First-principles data

crystal  symmetry  case  experimental value  functional  remark  result
MgRh2Si  Fm-3m, #225  -  -  DFT (PBEsol)  -  density of states within about 0.2 eV of the Fermi level 0.343 states/eV per atom; mean Fermi velocity 4.431 10⁵ m/s; Drude plasma energy (mean over directions) 4.622 eV; resistivity times mean free path, ρλ (mean over directions) 17.29 10⁻¹⁶ Ω m²
Pt5S3Se5Te2  P3m1, #156  -3% equibiaxial strain in (0001), other strain components zero  -  HSE06+D3(BJ)  doubtful: it relaxed to a cell whose proportions differ from the given one's by over 8%  density of states within about 0.4 eV of the Fermi level 0.178 states/eV per atom; energy relative to the unstrained cell 32.96 meV/atom; mean in-plane stress, positive in tension -9.791 GPa
InAlSb2  P-4m2, #115  external pressure of 1 GPa  -  M06-SX  -  calculated band gap 1.5 eV
Ti6Si2As  P-62m  -  -  HSE06 hybrid DFT  -  calculated band gap 0.0 eV
CaAgN  P42/mmc, #131  -  -  r²SCANh  -  calculated band gap 1.2 eV
Ta10SiGe  C2/m, #12  -  -  PET-OMat-S (machine-learned potential)  -  volume 18 Å³/atom
Sr3STe2  I4/mmm, #139  -  -  rev-vdW-DF2  doubtful  mean electron mass 0.36 m_e
Cu2ZnSiS2Se2  Fmm2, #42  external pressure of 6 GPa  -  HSE06 hybrid DFT  without LO-TO splitting  top optical phonon 511 cm-1
Ag5BiF8  C2/m, #12  keeping the Ag5InF8 lattice  -  M06-SX  -  calculated band gap 3.6 eV
L21 TaCo2Al  -  -  -  r2SCAN meta-GGA  -  energy of formation -0.5 eV/atom
Al2Se5  I4/m, #87  -  -  PET-OMAD-S (machine-learned potential)  -  shear modulus (Hill average) 24.84 GPa; Young's modulus (Hill average) 55.93 GPa; elastic constant C11 54.66 GPa; elastic constant C12 -4.11 GPa; elastic constant C13 11.45 GPa; elastic constant C33 92.37 GPa
Au3Si  Cmmm  -  -  DFT-LDA  -  density of states within about 0.2 eV of the Fermi level 0.430 states/eV per atom; mean Fermi velocity 7.307 10⁵ m/s
Te2SeSO8  Cm, #8  (010) biaxial strain, ε = +1%  -  r2SCAN meta-GGA  -  longest distance from Se to its first shell of neighbours 1.721 Å; strain normal to the (010) plane -0.090 %
TiPdCuIn  F-43m, #216  -  -  AM05  -  calculated band gap 0.0 eV
VMoIrCu  Pmmm, #47  -  -  HSE06 hybrid DFT  -  volume 13 Å³/atom
V2CGa  R-3m, #166  -  -  SG4  -  volume 12 Å³/atom
Lu2Y2GaN5  R-3m, #166  -  -  r2SCAN meta-GGA  -  static permittivity 67
Pb3CdSnS5  R3m  -  -  HSE06 hybrid DFT  -  calculated smallest direct gap 0.786 eV
Ni3InSn2  R32  -  -  r2SCAN meta-GGA  -  density of states within about 0.4 eV of the Fermi level 0.491 states/eV per atom; highest zone-centre vibration of the computed cell 242.7 cm⁻¹
Be2TeS  P2/m, #10  -  -  HSE06+D3  -  mean distance from Te to its 4 nearest neighbours 2.440 Å; mean distance from S to its 4 nearest neighbours 2.124 Å
Na2YAgBr6  R3, #146  -  -  r2SCAN meta-GGA  -  mean electronic relative permittivity 3.057; long-wavelength refractive index (mean over directions) 1.748; birefringence (extraordinary less ordinary index) -0.106
Sr2V2O7  C2/m, #12  -  -  DFT (PBEsol)  -  elastic Debye temperature 337.2 K
TaS2  R-3m, #166  uniaxial strain ε = -1.6% along [1-100]  unstrained TaS2 (2H, P63/mmc): highest zone-centre phonon 400 cm⁻¹ (Raman spectroscopy)  r²SCAN+D3(BJ)  without LO-TO splitting  top optical phonon 385 cm-1
WSSe  P-6m2  -  WSSe (P3m1): optical gap 1.89 eV (film, 1 layer, 4 K, reflectance contrast and photoluminescence)  rVV10  -  calculated band gap 0.7 eV
Ca2Au2SeTeF2  P4mm, #99  -  -  SevenNet-0 (machine-learned potential)  -  volume 20 Å³/atom
VMn2  I4/mmm, #139  -  -  vdW-DF-cx  -  lowest optical phonon at the zone centre (negative if imaginary) 180.2 cm⁻¹
ZrGeO4  Cmmm  -  -  HSE06 hybrid DFT  -  lattice constant a 6.505 Å; lattice constant b 6.665 Å; lattice constant c 3.059 Å; density 5.706 g/cm³; mean distance to the nearest neighbour 1.933 Å; shortest distance from Ge to its first shell of neighbours 1.877 Å
Ga6As5N  P31m, #157  -  -  r2SCAN meta-GGA  -  highest zone-centre vibration of the computed cell 535.8 cm⁻¹; energy of mixing from GaN and GaAs in the P63mc structure 91.52 meV/atom
CoPt8  I4/mmm  -  -  r2SCAN meta-GGA  without LO-TO splitting  top optical phonon 187 cm-1
PtZn2Si  P63/mmc  -  -  BEEF-vdW  -  energy of formation -0.3 eV/atom
LaEu3Fe4C4  I4mm  -  -  DFT (PBEsol)  -  volume 16 Å³/atom
HgZn4Te5  I-4m2, #119  -  -  DFT (PBEsol)  -  elastic Debye temperature 200.3 K